First-principles data

We ran optPBE-vdW on ZrPt6Cu (space group P4/mmm) (at 16 GPa) and found that its density of states within about 0.2 eV of the Fermi energy is 0.804 states/eV per atom.
When Mn2NiAl2B2 (space group Cmmm, No. 65) is calculated with SevenNet-l3i5 (machine-learned potential), the formation energy per atom is -0.58 eV per atom.
When MnTaMoIr (space group F-43m, No. 216) is calculated with DFT-r2SCAN (remark: doubtful), the crystallographic density D_x is 14.22 g/cm^3, the average distance from each atom to its closest neighbor is 2.709 Å, the a is 6.255 Å and the average of the 8 shortest interatomic distances from the Mn site is 2.709 Å.
When CdZn2BiSb (space group P-3m1, No. 164) ((0001) plane strained biaxially by -1%) is calculated with DFT-r2SCAN, the a is 4.317 Å, the length of lattice vector c is 15.35 Å, the crystallographic density D_x is 7.696 g/cm^3, the average distance from each atom to its closest neighbor is 2.802 Å, the distance from cadmium to the closest atom in its first coordination shell is 3.076 Å and the maximum first-shell bond length around cadmium is 3.130 Å.
When LiScTaCoCu2Al3 (space group Pm) (+0.8% biaxial strain in the (001) plane) is calculated with DFT-r2SCAN, the maximum first-shell bond length around lithium is 3.013 Å and the perpendicular strain ε_⊥ along the (001) normal is -0.800 %.
When IrCo4Ag (space group P3m1, No. 156) is calculated with MACE-MPA-0 (machine-learned potential), the formation energy per atom is 0.19 eV per atom.
We ran DFT-r2SCAN on Au4MnS4 (space group I-42m) and found that its net magnetization is 0.43 μB/atom.
When Hf6ZrTiN2 (space group I4/mmm, No. 139) is calculated with HSE03, the theoretical bandgap energy is 0.00 eV.
When V2WMn2 (space group R-3m, No. 166) is calculated with DFT-HSE06, the density of states within about 0.2 eV of the Fermi energy is 0.539 states/eV per atom, the VRH shear modulus G is 127.4 GPa, the VRH Young's modulus is 328.9 GPa, the elastic constant C11 is 423.5 GPa, the elastic constant C12 is 162.8 GPa and the elastic constant C13 is 189.3 GPa.
When FeCuGa2 (space group P4/mmm, No. 123) (+1.2% [001] uniaxial strain) is calculated with DFT-PBEsol, the cell volume per atom is 12.5 A^3/atom.
When MnFe2Pb3 (space group Cmmm) is calculated with DFT-PBEsol (remark: without LO-TO splitting), the highest Γ-point phonon frequency is 235 cm⁻¹.
When CoPtNi2Cu4 (space group I4mm, No. 107) is calculated with optB88-vdW (remark: doubtful: it includes the strain energy of another functional's geometry), the formation energy per atom is 0.06 eV per atom.
When SrMgPd2Hg (space group I-4m2, No. 119) (in the unit cell of SrMgPd2Zn) is calculated with DFT-PBEsol, the elastic constant C33 is 155.6 GPa, the elastic constant C44 is 22.19 GPa, the Hill-averaged Poisson ratio is 0.401, the isotropic aggregate V_P is 3.816 km/s, the transverse acoustic velocity v_T in polycrystalline form is 1.552 km/s and the θ_D^el is 191.8 K.
We ran DFT-HSE06 on CrPS2 (space group C2/m, No. 12) and found that its cell volume per atom is 18.3 A^3/atom.
When NbCrSe5 (space group P2_1/m, No. 11) is calculated with DFT (LDA), the net magnetization is 0.38 μB/atom.
When CoNi7 (space group I4/mmm) is calculated with PET-OMat-S (machine-learned potential), the formation energy per atom is 0.00 eV per atom.
We ran PET-OMat-S (machine-learned potential) on CrTa4NbC6 (space group P2/m, No. 10) and found that its formation energy per atom is -0.46 eV per atom.
We ran optPBE-vdW on Ag3AsO4 (space group R3c, No. 161) (-1% [11-20] uniaxial strain) (remark: doubtful: the gap is so narrow that the bands may be crossed or inverted) and found that its theoretical bandgap energy is 0.12 eV. When unstrained Ag3AsO4 (P-43n) is measured, the band gap is 1.55 eV (powder, diffuse reflectance).
We ran PBEsol+U on Rb2SbSeCl5 (space group I4mm, No. 107) (remark: doubtful: the gap is so narrow that the bands may be inverted) and found that its electron effective mass m* is 0.41 mₑ.
We ran MS-PBEl on Mo2IrCo5 (space group Amm2) and found that its net magnetization is 0.45 μB/atom.
We ran HSE06+D3 on C10H10Cl2CdN6O2 (space group P-1, No. 2) ((001) plane strained biaxially by -1.2%) and found that its maximum first-shell bond length around hydrogen is 1.083 Å.
When Cr3Fe (space group Pm-3n, No. 223) is calculated with DFT (LDA) (remark: doubtful), the formation energy per atom is -0.03 eV per atom.
We ran DFT-PBEsol on Nb2O5 (space group C2/m, No. 12) ([100], [010] shear strain component = +1.12%) and found that its hole effective mass (harmonic mean over directions) is 1.170 mₑ, its ΔE vs. the undeformed cell is 0.240 meV per atom and its shear stress τ is 0.397 GPa.
When TiNbAl6 (space group Cmme, No. 67) (P = 6 GPa) is calculated with LDA (VWN), the theoretical bandgap energy is 0.00 eV.